crystal, space group, observed, functional, result
Br2Cl2CsOV, No. 5, -, PET-OMAD-S (machine-learned potential), GH 3.34 GPa; VRH-averaged elastic modulus E 8.76 GPa; highest zone-center phonon frequency of the computed cell 1037 cm⁻¹; polycrystalline Poisson's ratio ν (Hill average) 0.312; polycrystalline P-wave velocity 1.861 km s⁻¹; shear sound speed (polycrystalline) 0.973 km s⁻¹
BiSc3SeTe5, No. 8, -, rVV10, GH 18.65 GPa; VRH-averaged elastic modulus E 46.82 GPa; polycrystalline Poisson's ratio ν (Hill average) 0.255
NO3Y3, No. 166, -, PET-OMAD-S (machine-learned potential), GH 46.75 GPa; VRH-averaged elastic modulus E 117.5 GPa; C11 201.5 GPa; C12 107.8 GPa; C13 48.46 GPa; C33 65.71 GPa
CdCsNaO2, No. 12, -, MACE-MPA-0 (machine-learned potential), GH 11.85 GPa; VRH-averaged elastic modulus E 32.11 GPa; polycrystalline Poisson's ratio ν (Hill average) 0.355; polycrystalline P-wave velocity 3.311 km s⁻¹; shear sound speed (polycrystalline) 1.570 km s⁻¹; Debye temperature from elastic wave velocities 191.4 K
LaSn2Y, No. 38, -, SevenNet-l3i5 (machine-learned potential), GH 19.99 GPa; VRH-averaged elastic modulus E 53.65 GPa; polycrystalline Poisson's ratio ν (Hill average) 0.342; polycrystalline P-wave velocity 3.605 km s⁻¹; shear sound speed (polycrystalline) 1.766 km s⁻¹; Debye temperature from elastic wave velocities 189.8 K
AuZn2Zr, No. 225, -, MACE-MPA-0 (machine-learned potential), GH 50.96 GPa; VRH-averaged elastic modulus E 134.2 GPa; C11 165.8 GPa; C12 99.49 GPa; C44 68.00 GPa; polycrystalline Poisson's ratio ν (Hill average) 0.316
lithium hexafluorosilicate (Li2SiF6), No. 162, -, PET-MAD-S 1.6 (machine-learned potential), GH 48.12 GPa; VRH-averaged elastic modulus E 117.1 GPa; C11 125.0 GPa; C12 32.36 GPa; C13 33.78 GPa; C33 177.9 GPa
Li3NbTe4, No. 215, -, PET-MAD-S 1.6 (machine-learned potential), GH 3.40 GPa; VRH-averaged elastic modulus E 8.96 GPa; C11 22.62 GPa; C12 1.12 GPa; C44 1.16 GPa; polycrystalline Poisson's ratio ν (Hill average) 0.320
Bi2Cl2STe, No. 156, -, PET-MAD-S 1.6+D3(BJ) (machine-learned potential), GH 12.69 GPa; VRH-averaged elastic modulus E 32.35 GPa; C11 55.86 GPa; C12 21.58 GPa; C13 14.15 GPa; C33 24.88 GPa
CLu3Mg, No. 221, -, PET-OMAD-S (machine-learned potential), GH 52.73 GPa; VRH-averaged elastic modulus E 129.4 GPa; C11 159.9 GPa; C12 38.31 GPa; C44 47.93 GPa; polycrystalline Poisson's ratio ν (Hill average) 0.227
KLaSSe, No. 160, -, PET-OMat-S (machine-learned potential), GH 20.10 GPa; VRH-averaged elastic modulus E 50.31 GPa; C11 70.88 GPa; C12 21.83 GPa; C13 18.83 GPa; C33 48.57 GPa
In2AlGaSe6, P1, -, PBEsol, GH 16.26 GPa; VRH-averaged elastic modulus E 40.59 GPa; highest zone-center phonon frequency of the computed cell 395.3 cm⁻¹; mixing enthalpy with respect to Cc InAlSe3 and Cc InGaSe3 0.472 meV/atom; polycrystalline Poisson's ratio ν (Hill average) 0.248; polycrystalline P-wave velocity 3.120 km s⁻¹
GeSnO4, P2/c, -, PBEsol, GH 100.4 GPa; VRH-averaged elastic modulus E 259.6 GPa; polycrystalline Poisson's ratio ν (Hill average) 0.293; polycrystalline P-wave velocity 7.149 km s⁻¹; shear sound speed (polycrystalline) 3.870 km s⁻¹
Na3SeO4F, P-43m, -, PBEsol, GH 12.16 GPa; VRH-averaged elastic modulus E 33.41 GPa; C11 55.72 GPa; C12 38.25 GPa; C44 15.18 GPa
AgAlSe8Tl4, No. 111, -, SevenNet-l3i5 (machine-learned potential), GH 7.24 GPa; VRH-averaged elastic modulus E 19.34 GPa; C11 28.45 GPa; C12 17.35 GPa; C13 16.57 GPa; C33 21.53 GPa
As4Ba3Be2Sr, No. 8, -, PET-MAD-S 1.6 (machine-learned potential), GH 24.17 GPa; VRH-averaged elastic modulus E 59.98 GPa; highest zone-center phonon frequency of the computed cell 517.4 cm⁻¹; mixing enthalpy with respect to Cmc21 Sr2BeAs2 and Cmc21 Ba2BeAs2 6.382 meV/atom; polycrystalline Poisson's ratio ν (Hill average) 0.241; polycrystalline P-wave velocity 3.929 km s⁻¹
AgGeLaMgSi, No. 20, -, SevenNet-0 (machine-learned potential), GH 26.22 GPa; VRH-averaged elastic modulus E 70.25 GPa; highest zone-center phonon frequency of the computed cell 334.7 cm⁻¹; mixing enthalpy with respect to I-4m2 MgLaAgSi2 and I-4m2 MgLaAgGe2 7.759 meV/atom; polycrystalline Poisson's ratio ν (Hill average) 0.340; polycrystalline P-wave velocity 4.292 km s⁻¹
IrMnNbRu, No. 216, -, PET-OMat-S (machine-learned potential), GH 89.12 GPa; VRH-averaged elastic modulus E 237.6 GPa; C11 307.4 GPa; C12 201.9 GPa; C44 126.6 GPa; polycrystalline Poisson's ratio ν (Hill average) 0.333
IrNiCu2, Pmm2, -, PET-OMat-S (machine-learned potential), GH 69.91 GPa; VRH-averaged elastic modulus E 186.8 GPa; polycrystalline Poisson's ratio ν (Hill average) 0.336; polycrystalline P-wave velocity 4.724 km s⁻¹; shear sound speed (polycrystalline) 2.349 km s⁻¹; Debye temperature from elastic wave velocities 339.2 K
CsZnInF6, P312, -, PBEsol, GH 11.77 GPa; VRH-averaged elastic modulus E 31.41 GPa; C11 62.97 GPa; C12 36.07 GPa; C13 18.74 GPa
Sr2RuZnO6, C2/m, -, MACE-MPA-0 (machine-learned potential), GH 32.47 GPa; VRH-averaged elastic modulus E 89.62 GPa; polycrystalline Poisson's ratio ν (Hill average) 0.380; polycrystalline P-wave velocity 5.436 km s⁻¹; shear sound speed (polycrystalline) 2.391 km s⁻¹; Debye temperature from elastic wave velocities 343.6 K
GeS2Se6Sn3, No. 156, -, LDA, GH 20.58 GPa; VRH-averaged elastic modulus E 52.52 GPa; C11 119.8 GPa; C12 38.18 GPa; C13 23.31 GPa; C33 30.19 GPa
AsSb5Y3Zr3, No. 8, -, PET-MAD-S 1.6 (machine-learned potential), GH 38.42 GPa; VRH-averaged elastic modulus E 98.61 GPa; highest zone-center phonon frequency of the computed cell 218.8 cm⁻¹; mixing enthalpy with respect to R-3m YZrSb2 and R-3m YZrAs2 -1.586 meV/atom; polycrystalline Poisson's ratio ν (Hill average) 0.283; polycrystalline P-wave velocity 4.435 km s⁻¹
BaBr5ClPb2, No. 8, -, PET-OMat-S (machine-learned potential), GH 5.52 GPa; VRH-averaged elastic modulus E 14.90 GPa; polycrystalline Poisson's ratio ν (Hill average) 0.350; polycrystalline P-wave velocity 2.227 km s⁻¹; shear sound speed (polycrystalline) 1.070 km s⁻¹; Debye temperature from elastic wave velocities 106.8 K
copper scandium oxide (CuScO2), No. 12, -, PBEsol, GH 46.18 GPa; VRH-averaged elastic modulus E 125.5 GPa; C11 217.1 GPa; C12 72.34 GPa; C13 108.8 GPa; C33 392.4 GPa
Cu2S3Si, No. 44, -, PBEsol+D3, GH 36.76 GPa; VRH-averaged elastic modulus E 98.26 GPa; polycrystalline Poisson's ratio ν (Hill average) 0.336; polycrystalline P-wave velocity 6.018 km s⁻¹; shear sound speed (polycrystalline) 2.989 km s⁻¹
AsSr4, No. 221, -, SevenNet-0 (machine-learned potential), GH 8.68 GPa; VRH-averaged elastic modulus E 23.18 GPa; C11 37.93 GPa; C12 16.12 GPa; C44 7.45 GPa; polycrystalline Poisson's ratio ν (Hill average) 0.335
AgBaN2, No. 123, -, SevenNet-l3i5 (machine-learned potential), GH 23.44 GPa; VRH-averaged elastic modulus E 62.65 GPa; C11 91.49 GPa; C12 76.20 GPa; C13 36.89 GPa; C33 97.35 GPa
hafnium silicate (HfSiO4), No. 119, "HfSiO4 (I41/amd): Young's modulus 297 GPa (powder, nanoindentation)", PBEsol, GH 21.81 GPa; VRH-averaged elastic modulus E 61.47 GPa; polycrystalline Poisson's ratio ν (Hill average) 0.409; polycrystalline P-wave velocity 6.598 km s⁻¹; shear sound speed (polycrystalline) 2.587 km s⁻¹
Ga2S5, C2/m, -, SevenNet-0+D3(BJ) (machine-learned potential), GH 17.46 GPa; VRH-averaged elastic modulus E 44.17 GPa; highest zone-center phonon frequency of the computed cell 368.3 cm⁻¹; polycrystalline Poisson's ratio ν (Hill average) 0.265
SrCdSi, P63/mmc, -, HSE06, GH 35.75 GPa; VRH-averaged elastic modulus E 85.05 GPa; C11 122.2 GPa; C12 30.39 GPa; C13 21.22 GPa; C33 54.30 GPa
BaMg2Pt, No. 160, -, MACE-MPA-0 (machine-learned potential), GH 16.34 GPa; VRH-averaged elastic modulus E 42.75 GPa; C11 68.82 GPa; C12 38.51 GPa; C13 20.07 GPa; C33 50.26 GPa